DFT results

When Tl2ZnI4 (P21) is calculated with DFT (PBE), the average volume per atom is 43.3 Å³/atom. Measurements on Tl2ZnI4 (P21) find a volume of 38.66 Å³/atom (diffraction).
We ran DFT (r2SCAN) on NpRuB4 (Pbam) and found that its D_calc is 10.27 g/cm^3, its E_compound − E_competing phases is -59 meV per atom, its cohesion energy is 6.50 eV/atom and its DOS at the Fermi level is 0.42 per eV per atom.
We ran r2SCAN+D4 on CI4 (I-42m) and found that its D_calc is 4.55 g/cm^3 and its E_compound − E_competing phases is 549 meV per atom. Experimentally, CI4 (cubic, P-43m) has a density of 4.32 g/cm³.
When ThIr2P2 (P4/nmm) is calculated with DFT (PBEsol), the magnetic moment per atom is 0.00 μB per atom.
We ran r2SCAN+U on CsFeW2O8 (P-3m1) and found that its calculated minimum direct energy gap is 3.01 eV.
When LiF (Pm-3n) is calculated with hybrid DFT (HSE06), the calculated band gap is 8.79 eV. When LiF (Fm-3m) is measured, the band gap is 14.2 eV.
When Ba3V2S8 (R-3m) is calculated with DFT (PBE), the calculated minimum direct energy gap is 1.45 eV.
When TaNb2MoS8 (Cm) is calculated with r2SCAN+rVV10, the average volume per atom is 19.2 Å³/atom.
We ran r2SCAN+D4 on Li2Y2HgTeSe4 (P3m1) and found that its D_calc is 5.49 g/cm^3.
We ran r2SCAN+rVV10 on AgMgRhBr6 (Fdd2) and found that its magnetic moment per atom is 0.00 μB per atom.
When ZrIBr (Pmn21) is calculated with r2SCAN+rVV10, the average volume per atom is 29.1 Å³/atom.
When GeF4 (I-43m) is calculated with r2SCAN+rVV10, the D_calc is 3.38 g/cm^3, the E_compound − E_competing phases is 36 meV per atom and the cohesion energy is 4.03 eV/atom. Measurements on it find a density of 3.148 g/cm³ (solid).
We ran LAK on Cs4Ba3Mg10P10 (Amm2) and found that its magnetic moment per atom is 0.00 μB per atom.
We ran PBE0 on Tl2TiF6 (P-3m1) and found that its magnetic moment per atom is 0.00 μB per atom.
We ran HSE06 with spin-orbit coupling on RaIBr (Pnma) and found that its calculated band gap is 4.37 eV.
When KCu3S3 (P4/nmm) is calculated with DFT (r2SCAN), the D_calc is 4.12 g/cm^3, the E_compound − E_competing phases is 55 meV per atom, the cohesion energy is 3.59 eV/atom and the DOS at the Fermi level is 0.69 per eV per atom.
We ran PBE, unrelaxed on Mn2TlAsTe (I4mm) and found that its mean altermagnetic splitting ⟨ΔE⟩ (GGA-PBE) is 0.183 eV, its PBE maximum altermagnetic splitting ΔE_max is 0.63 eV and its maximum local magnetic moment (PBE) is 3.66 Bohr magnetons.
When Mn6ZnInC2 (Fm-3m) is calculated with DFT (r2SCAN), the calculated band gap is 0.00 eV.
We ran DFT (r2SCAN) on Cu2NiO4 (P2/m) and found that its formation energy from the elements is -0.74 eV/atom.
We ran r2SCAN+rVV10 on HoBi2O4Cl (P4/mmm) and found that its D_calc is 8.66 g/cm^3 and its E_compound − E_competing phases is -82 meV per atom.
When KNaZnTe2 (C2/m) is calculated with DFT (PBE), the formation energy from the elements is -0.80 eV/atom.
When L10 CrPt is calculated with DFT (r2SCAN), the largest local moment is 3.06 Bohr magnetons, the magnetization is 0.00 T, the magnitude of the spin polarisation of the Fermi-level density of states is 0.0 % and the E(lowest non-FM order) − E(FM) is -429 meV per magnetic atom. Experimentally, CrPt (CuAu (L1_0) type, P4/mmm) has an ordered moment of 2.24 μB (for Cr, 298 K, neutron diffraction).
When FeGeAs2 (I-42d) is calculated with DFT (r2SCAN), the D_calc is 5.22 g/cm^3, the E_compound − E_competing phases is 139 meV per atom and the DOS at the Fermi level is 0.06 per eV per atom.
When Cs2OsF6 (P-3m1) is calculated with a test of r2SCAN+rVV10's magnetic order (no splitting calculated), the mean AM spin splitting at the HSE06 level is 0.000 eV.
When Cs2RbCoF6 (Fm-3m) is calculated with r2SCAN+U, the average volume per atom is 19.0 Å³/atom.
We ran DFT (r2SCAN) on Cu3PS4 (I-42m) and found that its D_calc is 4.23 g/cm^3 and its cohesion energy is 3.73 eV/atom.
We ran hybrid DFT (HSE06) on Rb2In3 (I4/mmm) and found that its calculated minimum direct energy gap is 0.50 eV.
When ScCo3C2 (P6/mmm) is calculated with DFT (r2SCAN), the average volume per atom is 9.5 Å³/atom.
When CaAgP (P-62m) is calculated with r2SCAN+rVV10, the D_calc is 5.05 g/cm^3, the E_compound − E_competing phases is -23 meV per atom and the cohesion energy is 3.86 eV/atom.
We ran r2SCAN+rVV10 on Na2Li2TeO5 (C2/m) and found that its magnetic moment per atom is 0.00 μB per atom.
We ran DFT (PBEsol) on Tm2Ir3Cu (R-3m) (remark: 4f moments left out) and found that its magnetic moment per atom is 0.00 μB per atom.
When YbHfO3 (Pnma) (no spin) is calculated with r2SCAN+U, the formation energy from the elements is -3.70 eV/atom.